Compound; Symmetry; Case; expt.; Method; Remark; Mean atomic volume [Å³/atom]
LiHfRhGe; F-43m, no. 216; -; -; WC; -; 14.8
Sr3Ti2SnO9; P-3m1, no. 164; -; -; hybrid DFT (HSE06); -; 12.3
barium metatantalate (BaTa2O6); C2/m, no. 12; -; -; SevenNet-l3i5 (machine-learned potential); -; 16.2
Ag2CuAsTe4; I-4, no. 82; +1% biaxial strain in the (110) plane; -; HISS; -; 30.0
CrGa2S4; P-3m1, no. 164; -; -; rVV10; -; 20.8
hafnium silicate (HfSiO4); F-43m, no. 216; -; HfSiO4 (I41/amd): volume 10.73 Å³/atom (diffraction); DFT (LDA); -; 22.8
RbCN; Pmmn, no. 59; -; -; hybrid DFT (HSE06); -; 26.9
SbRh3; Pm-3m, no. 221; -2.4% biaxial strain in the (001) plane; -; HISS; -; 14.3
ordered Mg0.5Hg0.5S; P-4m2, no. 115; at 1 GPa; -; DFT (LDA); -; 22.8
HfZrTi2Ta4Ge4; Amm2; at 8 GPa; -; hybrid DFT (HSE06); -; 17.0
HfAlSi; P-62m, no. 189; -; -; PET-OMAD-S (machine-learned potential); -; 16.2
Sr2RuInO6; Fm-3m, no. 225; -; -; HSE12s; not the ground state; 12.9